Computed values

Fe (Fm-3m)
functional: DFT-PBE
remark: doubtful
volume: 10 Å³/atom
observed: Fe (Im-3m): volume = 11.70 Å³/atom (8 K, diffraction)

anti-CdCl2-type caesium oxide (R-3m, No. 166), (0001) plane strained biaxially by -1.2%
functional: HSE06@PBE
calculated smallest direct gap: 2.903 eV
observed: unstrained Cs2O (R-3m): smallest direct gap = 2.2 eV (powder, 4.2 K, optical absorption)

Ir3AgCu4Al8 (Cm, No. 8)
functional: DFT-PBE
shortest distance from Al to its first shell of neighbours: 2.436 Å
longest distance from Al to its first shell of neighbours: 3.165 Å

CoNiSi2 (P4/mmm), on the lattice of CoPtSi2
functional: DFT-PBE
calculated band gap: 0.0 eV

NaSr2TaS6 (Fm-3m, No. 225)
functional: SevenNet-l3i5 (machine-learned potential)
lowest optical phonon at the zone centre (negative if imaginary): -117.0 cm⁻¹

ordered Mg0.2Cd0.6Zn0.2Te (Cm, No. 8)
functional: DFT-r2SCAN
volume: 34 Å³/atom

GeIn2S2Te2 (I-4m2)
functional: DFT-PBEsol
energy of formation: -0.2 eV/atom

anatase titanium dioxide
functional: DFT-PBEsol
mean electron mass: 0.57 m_e
observed: electron mass = 1 m_e (anatase, smallest effective mass, slightly oxygen-deficient)

ordered Sc0.4Al0.2Ga0.4N (R3m, No. 160)
functional: DFT-PBEsol
volume: 10 Å³/atom

Ti6GaBSb (P-6), at 8 GPa
functional: DFT-PBE
lattice constant a: 6.883 Å
lattice constant c: 3.339 Å
density: 5.932 g/cm³
mean distance to the nearest neighbour: 2.507 Å
shortest distance from Sb to its first shell of neighbours: 2.746 Å
longest distance from Sb to its first shell of neighbours: 2.755 Å

Cs2SiSe3 (C2/m, No. 12), [001], [010] shear strain component = +1.8%
functional: DFT-HSE06
calculated smallest direct gap: 3.251 eV

Sn4AsF4Cl (Cm, No. 8), pressure: 1.5 GPa
functional: DFT (LDA)
calculated smallest direct gap: 0.277 eV

Hf2ZrNbO8 (P2, No. 3)
functional: DFT-PBEsol
remark: doubtful: it includes the strain energy of another functional's geometry
energy of formation: -3.3 eV/atom

Al2SeS (P-6m2), +1.5% biaxial strain in the (0001) plane
functional: PBEsol+D3(BJ)
volume: 22 Å³/atom

TaNbCo6 (P4/mmm)
functional: DFT-PBE
density of states within about 0.2 eV of the Fermi level: 0.926 states/eV per atom

InGa3N4 (Pm), +2% uniaxial strain along [010], other dimensions held
functional: SCAN
calculated band gap: 1.2 eV
observed: In0.25Ga0.75N (alloy, wurtzite, P63mc): band gap = 2.71 eV (film, spectroscopic ellipsometry)